Computed values

Be2GeSiAs4 (space group Fmm2) by DFT-HSE06 → energy relative to the I-4 ordering 3.771 meV/atom
ErNiGa5 (space group P4/mmm) by DFT-r2SCAN → cell volume per atom 16.8 Å³/atom
Cl (space group Cmce) by HSE06+D3 (remark: doubtful) → orientationally averaged effective hole mass (harmonic average) 2.509 mₑ
C18H10Cl2O2S2 (space group P-1), P = 3 GPa by r²SCAN+D3(BJ) → cell volume per atom 9.6 Å³/atom [measured: C18H10Cl2O2S2 (P-1) at ambient pressure: volume = 11.20 Å³/atom (130 K, diffraction)]
Rb2SBr4 (space group I4/mmm), under +1.5% shear between [100] and [001] by rMS-RPBEl → ΔE vs. the undeformed cell 0.081 meV/atom, stress in shear 0.037 GPa
Zn4SSe2Te (space group Pmm2), at 1 GPa by DFT-HSE06 → calculated energy band gap 1.80 eV
Ti2Ni4ZnAl (space group P-3m1), under uniaxial strain of -1.2% in the [1-100] direction by PET-OMat-S (machine-learned potential) → cell volume per atom 13.2 Å³/atom
Cr3Si-type Nb3Sb by WC (remark: doubtful: the average over energy may be far from the value at the Fermi level itself, and can even change the other way) → DOS near E_F (about ±0.2 eV) 0.591 states/eV per atom
FeZn2Al6 (space group P-62m), -1% biaxial strain in the (0001) plane by PBEsol+DMFT → long-time d-shell moment in the paramagnet (maximum over sites) 0.175 Bohr magnetons, maximum short-time (τ = 0) d-shell moment 1.605 Bohr magnetons, quasiparticle mass enhancement 1.094
C22H24S2 (space group P-1), at 1.5 GPa by optB88-vdW (remark: doubtful) → average electron effective mass 4.64 mₑ
Ir5Ge (space group C2/m) by PET-MAD-S 1.6 (machine-learned potential) → lowest zone-center optical phonon frequency (negative if imaginary) 53.89 1/cm
YNi4Ga2Al (space group R-3m) by SevenNet-0 (machine-learned potential) → ΔE_f -0.53 eV atom⁻¹